When RuAs₂ [#225] is calculated with DFT (r2SCAN), the average volume per atom is 17.3 Å³/atom. In the lab, RuAs2 (Pnnm) shows a volume of 16.61 Å³/atom (diffraction). We ran DFT (r2SCAN) on PbC6ClF [P1] and found that its average volume per atom is 14.7 Å³/atom. When ScAlSi₂O₇ [#5] is calculated with DFT (r2SCAN), the magnetic moment per atom is 0.00 μ_B/atom. We ran DFT (r2SCAN) on YbNiSn [#62] and found that its magnetic moment per atom is 0.00 μ_B/atom. In the lab, it shows a saturation moment per atom of 0.283 μB (TiNiSi type, ordered moment).